DFT results

When Y2Co4SiGe (Amm2) (no spin) is calculated with HSE06, the calculated band gap is 0.00 eV. We ran r2SCAN on ScLu₃Ge₄ (Cm) and found that its density of states within about 0.2 eV of the Fermi level is 0.414 states/eV per atom. When CaI₂ (Pnma) is calculated with r2SCAN, the mean electron mass is 0.78 electron masses. We ran r2SCAN on Ti₂Al₂O₇ (C2/c) and found that its density is 3.349 g/cm³, its mean distance to the nearest neighbour is 1.786 Å, its lattice constant a is 6.715 Å, its lattice constant b is 7.955 Å, its lattice constant c is 10.26 Å and its β of the conventional cell is 108.8 °. We ran HSE06+D3 on SO2 (Aea2) (-2% uniaxial strain along [010]) and found that its volume is 18.8 Å³ per atom. Measurements on unstrained SO2 (Aea2) find a volume of 18.45 Å³/atom (143 K, diffraction). When Pd₃V (Pm3̄m) (under uniaxial strain of +4.5% in the [001] direction) is calculated with r2SCAN, the density is 10.35 g/cm³, the mean distance to the nearest neighbour is 2.708 Å, the shortest distance from Pd to its first shell of neighbours is 2.708 Å, the longest distance from Pd to its first shell of neighbours is 2.787 Å and the mean transverse strain is -1.215 %. We ran HSE06@PBE on PbMg₂GeO₄ (Cm) and found that its calculated smallest direct gap is 2.573 eV. We ran HSE06+D3 on rhombohedral As₂Te₃ (under uniaxial strain of +2.4% in the [0001] direction) and found that its calculated smallest direct gap is 0.560 eV. As measured, unstrained As2Te3 (C2/m) has a band gap of 1.0 eV (298 K). When C₁₃H₉BrN₂O₂Te (P2₁/c) is calculated with r2SCAN+D3(BJ)-ATM, the energy of formation is -0.07 eV per atom. We ran PET-MAD-S 1.6 (machine-learned potential) on In₂ZnNb₃ (P4/mmm) (with the lattice vectors of Zr₃ZnIn₂) and found that its elastic constant C11 is 135.3 GPa, its elastic constant C12 is 33.43 GPa, its elastic constant C13 is 78.82 GPa, its elastic constant C33 is 107.3 GPa and its elastic constant C44 is 49.36 GPa. When CoLaGe (P4/nmm) (-2.25% (001) biaxial strain, out-of-plane dimension fixed) is calculated with HSE06, the density of states within about 0.2 eV of the Fermi level is 0.422 states/eV per atom, the spin polarisation near the Fermi level is 2.25 % and the largest spin moment on one atom is 0.855 μB. We ran rev-vdW-DF2 on SnNbS₄ (C2/m) and found that its density of states within about 0.2 eV of the Fermi level is 0.416 states/eV per atom. We ran SevenNet-0+D3(BJ) (machine-learned potential) on HCl (Pnma) (under 6 GPa) and found that its volume is 13.8 Å³ per atom. As measured, HCl (Cmc21) at ambient pressure has a volume of 19.77 Å³/atom (diffraction). We ran PET-OMat-S (machine-learned potential) on Zr₃Te₂Se (R32) and found that its energy of formation is -1.02 eV per atom. When ordered GeS₀.₅Se₁.₅ (P1̄) is calculated with r2SCAN+D3(BJ), the volume is 22.5 Å³ per atom. We ran SOGGA on GaIn₄AsSb₄ (Imm2) and found that its volume is 31.7 Å³ per atom. We ran MACE-MPA-0 (machine-learned potential) on Sn₃As₂Se₆ (P3̄1m) and found that its bulk modulus is 41 GPa. When Sc2Fe2Al (Immm) is calculated with HSE06, the calculated band gap is 0.00 eV. We ran PBEsol on InSe₂ (P1) (remark: doubtful: this method may have relaxed the cell to another structure than the given one) and found that its shear modulus (Hill average) is 13.82 GPa and its Young's modulus (Hill average) is 35.28 GPa. We ran HSE12 on PbHgZn2Te4 (P3m1) and found that its calculated smallest direct gap is 1.837 eV, its hole mass (harmonic mean over directions) is 0.488 m_e and its median energy of the optical transitions is 4.534 eV. We ran HSE06 on CoN₂ (P2₁/c) (with the lattice vectors of IrN₂) and found that its calculated band gap is 0.00 eV. When Ru2FeAl (Fm-3m) (+0.8% biaxial strain in the (110) plane) is calculated with PBEsol+DMFT (remark: not the ground state), the largest lasting moment of a d shell in the paramagnet is 2.526 μB and the largest instantaneous moment of a d shell is 2.781 μB. When C₃H₁₂BN (R3m) (under 3 GPa) is calculated with DD-RSH-CAM, the calculated smallest direct gap is 10.49 eV. We ran r2SCAN on Pt₃Rh (Pm3̄m) (remark: without LO-TO splitting) and found that its top optical phonon is 203 cm⁻¹. When Zn₄Hg₃Te₇ (R3m) (R3m ordering, 29% unlike pairs) is calculated with Stillinger-Weber (force field), the energy relative to the R3m order with 43% unlike pairs is -0.033 meV/atom. We ran HSE06 on Cd₃Hg₂S₄Se (I4̄m2) (with the lattice vectors of Hg₂Mg₃S₄Se) and found that its calculated smallest direct gap is 1.381 eV. When Al₂Ga₄N₃AsP₂ (R3) (+2.4% isotropic strain within the (0001) plane) is calculated with BLYP, the density of states within about 0.4 eV of the Fermi level is 0.077 states/eV per atom. We ran HSE03 on TaPb₂O₄ (I4/mmm) and found that its density of states within about 0.2 eV of the Fermi level is 0.356 states/eV per atom. We ran PBEsol on Co2Hf3Ge4 (C2/m) and found that its density of states within about 0.2 eV of the Fermi level is 0.591 states/eV per atom. When ZrIn₄Te₄ (P1̄) (under uniaxial strain of -1% in the [001] direction) is calculated with PBEsol, the volume is 29.8 Å³ per atom. When MgSr₂BaTe₄ (P2/m) is calculated with r2SCAN, the hole mass (harmonic mean over directions) is 0.377 m_e, the shear modulus (Hill average) is 19.57 GPa, the Young's modulus (Hill average) is 49.68 GPa, the Poisson's ratio (Hill average) is 0.269 and the longitudinal speed of sound in a polycrystal is 3.595 km/s. When HfSeTe (I2₁2₁2₁) is calculated with GW (G0W0@PBEsol), the calculated band gap is 2.37 eV.